Formula & Space group & Case & Functional & Remark & Result & observed \\
\hline
HfZr$_{3}$Co$_{4}$Pt$_{4}$In$_{4}$ & P-43m & spins up-up-down-down & hybrid DFT (HSE06) & - & density of states within about 0.4 eV of the Fermi energy 0.172 states/eV per atom; largest atomic spin magnetic moment 1.902 Bohr magnetons & - \\
LiMg3Hf4Co6 & Pm & - & PET-OMat-S (machine-learned potential) & - & volume 15.9 Å³ per atom & - \\
TiNiSi$_{2}$ & P4/mmm & - & DFT (r2SCAN) & - & volume 12.6 Å³ per atom & - \\
InNiGaF$_{6}$ & P312 & - & DFT (PBEsol) & - & volume 15.5 Å³ per atom & - \\
BaCaAsH & P6$_{3}$mc & - & PBEsol+D3 & - & volume 26.6 Å³ per atom & - \\
SrNb2O6 & P-31m & - & DFT (PBEsol) & - & lowest optical phonon frequency at Γ (imaginary shown as negative) -92.73 cm-1; average high-frequency dielectric constant 4.490; mean long-wavelength refractive index 2.119; double refraction (n$_{e}$ − n$_{o}$) -0.428 & - \\
Ni$_{3}$Se$_{4}$ & Fd-3m & +0.5% biaxial strain in the (001) plane & DFT (PBEsol) & - & volume 17.1 Å³ per atom & unstrained Ni3Se4 (C2/m): volume = 16.79 Å³/atom (diffraction) \\
NaAlSi & P4/nmm & -2% biaxial strain in the (001) plane & DFT (PBEsol) & without LO-TO splitting & highest Γ-point phonon frequency 413 cm-1 & - \\
KLiNb$_{2}$O$_{6}$ & Amm2 & - & MS0 & - & heat of formation -2.70 eV/atom & - \\
BaHfSb$_{2}$O$_{8}$ & C2/m & on the lattice of BaHfAs2O8 & LAK & - & electron effective mass m* 0.47 mₑ & - \\
Sr$_{2}$ScNbO$_{6}$ & C2/m & - & MACE-MPA-0 (machine-learned potential) & - & lowest optical phonon frequency at Γ (imaginary shown as negative) 62.95 cm-1 & - \\
Mg$_{2}$SnO$_{4}$ & C2/m & - & mTASK & - & calculated E$_{g}$^dir 4.941 eV & - \\
TiVIr$_{6}$ & P-6m2 & - & SevenNet-0 (machine-learned potential) & - & B$_{0}$ 288 GPa & - \\
CH$_{2}$ClI & Pna2$_{1}$ & at 2 GPa & r2SCAN+D3(BJ) & - & electron effective mass m* 1.15 mₑ & - \\
TaWIr$_{3}$Co$_{3}$ & Amm2 & at 20 GPa & v2-sregTM & - & net spin moment 0.25 μB/atom & - \\
MgScTa & I4mm & - & DFT (r2SCAN) & - & density of states within about 0.2 eV of the Fermi energy 0.535 states/eV per atom; average Fermi velocity 2.762 10⁵ m/s; Voigt–Reuss–Hill shear modulus 37.57 GPa; Hill-averaged Young's modulus 97.07 GPa; C11 182.9 GPa; C12 16.10 GPa & - \\
V2Pd3 & I4/mmm & +3% uniaxial strain along [110] & DFT (r2SCAN) & - & a-axis lattice constant 2.718 angstrom; c-axis lattice parameter 19.27 angstrom; theoretical density 9.832 g cm⁻³; mean NN distance 2.632 angstrom; shortest Pd–X distance (X in the first shell) 2.617 angstrom; largest Pd–ligand distance in the first coordination shell 2.903 angstrom & - \\
MoP$_{2}$ & Cmc2$_{1}$ & at 3 GPa & BEEF-vdW & - & volume 14.6 Å³ per atom & - \\
CuAu-I ordered InGaAs$_{2}$ & - & - & PET-MAD-S 1.6 (machine-learned potential) & - & total-energy difference E − E_Cmmm -627.4 meV/atom & - \\
Kr & Fm-3m & at 1.5 GPa & HSE06+D3 & - & calculated E$_{g}$^dir 8.804 eV & Kr (solid, Fm-3m) at ambient pressure: band gap = 11.62 eV (4.2 K, exciton absorption series limit) \\
TaMnNi$_{5}$Rh & Pmmm & -1.6% uniaxial strain along [010] & DFT (PBEsol) & - & net spin moment 0.51 μB/atom & - \\
PdTaF$_{6}$ & Fm-3m & at 2 GPa & DFT (r2SCAN) & - & volume 18.9 Å³ per atom & - \\
Ti2Co3Ni2Al3 & P4mm & on the lattice of Ti2Ru3Ni2Al3 & DFT (PBEsol) & - & density of states within about 0.2 eV of the Fermi energy 0.756 states/eV per atom; spin polarization around the Fermi energy 18.02 %; largest atomic spin magnetic moment 1.043 Bohr magnetons & - \\
Ga$_{5}$P$_{3}$As$_{2}$ & C2 & - & hybrid DFT (HSE06) & - & strong optical absorption onset E$_{onset}$ at 10 μm⁻¹ 3.070 eV; R(589 nm) 30.38 %; index of refraction n for 589 nm light 3.456; 589 nm extinction coefficient 0.003; index of refraction n for 193 nm light 2.026; 193 nm extinction coefficient 2.808 & - \\
KNaSr$_{2}$Cl$_{6}$ & R3 & - & DFT (r2SCAN) & - & electron effective mass m* 0.45 mₑ & - \\
Mn$_{3}$Pd$_{4}$In & I4/mmm & - & DFT-LDA & not the ground state & density of states within about 0.2 eV of the Fermi energy 0.560 states/eV per atom; spin polarization around the Fermi energy -43.30 %; largest atomic spin magnetic moment 3.670 Bohr magnetons & - \\
Ag$_{2}$ScAsSe$_{4}$ & Imma & - & PET-MAD-S 1.6 (machine-learned potential) & without LO-TO splitting & highest Γ-point phonon frequency 249 cm-1 & - \\
RuCoNi$_{2}$Si$_{8}$ & R-3m & at 3 GPa & HISS & - & volume 12.8 Å³ per atom & - \\
FeRuPt$_{4}$Ni$_{4}$ & P4mm & - & DFT (r2SCAN) & - & density of states within about 0.2 eV of the Fermi energy 0.973 states/eV per atom; spin polarization around the Fermi energy -42.02 %; largest atomic spin magnetic moment 3.114 Bohr magnetons & - \\
MoWSi4 & P4/nmm & +2% biaxial strain in the (001) plane & AM05 & - & density of states within about 0.4 eV of the Fermi energy 0.118 states/eV per atom & - \\
Ca$_{5}$Pt$_{4}$ & C2/m & +1.5% biaxial strain in the (001) plane & r2SCAN-L & doubtful: the k-mesh, or the interpolation on it, may be too coarse & density of states within about 0.2 eV of the Fermi energy 0.278 states/eV per atom & - \\
HfTaV$_{2}$C$_{4}$ & C2/m & +4.5% uniaxial strain along [100] & DFT (PBEsol) & doubtful: the average over energy may be far from the value at the Fermi level itself, and can even change the other way & density of states within about 0.2 eV of the Fermi energy 0.387 states/eV per atom & - \\